Computed values

| Formula | Symmetry | System | Functional | Remark | Result | measured |
|---|---|---|---|---|---|---|
| CdZnSeTe | P3m1 | - | PBEsol | without LO-TO splitting | maximum zone-center phonon frequency (no LO-TO splitting) 206 cm⁻¹ | - |
| spinel Lu2CdS4 | - | - | r2SCAN | - | calculated minimum vertical band gap 1.568 eV | band gap 2.5 eV (powder, 300 K, optical) |
| Sn2GeTe3 | P-3m1, no. 164 | -2% (11-20) biaxial strain | PBEsol | - | calculated band gap Eg 0.00 eV | - |
| HfNbB2 | Pmn21 | - | r2SCAN | - | cell volume per atom 12.1 Å^3/atom | - |
| YSc2AlN4 | R-3m | - | r2SCAN | - | formation energy per atom -1.85 eV atom⁻¹ | - |
| Pt2GeSi | Pmma, no. 51 | -1.5% (001) biaxial strain | PBE | - | unit-cell edge length a 4.898 Å; lattice constant b 4.904 Å; c-axis length 5.112 Å; crystal density 13.28 g/cm3; mean nearest-neighbor separation 2.525 Å; minimum distance from Ge to its nearest neighbors 2.520 Å | - |
| Na2TaNbO6 | R-3 | - | mBJ | doubtful | electron band mass 0.64 m_e | - |
| IrSb3 | Im-3 | - | WC | doubtful: the gap is so narrow that the bands may be crossed or inverted | calculated minimum vertical band gap 0.090 eV | - |